First-principles data

a Pourbaix diagram (r2SCAN+U, with tabulated energies of ions and oxides) run on triclinic Al7CrO10(OH)4 (space group P1), pH: 13 finished: driving force to decompose in water at pH 13 and 0.6 V = 0.07 eV per atom, share of its atoms other than O and H that dissolve or leave as gas at pH 13 and 0.6 V = 88 %, volume of the solids with oxygen that it turns into at pH 13 and 0.6 V, over its own = 0.1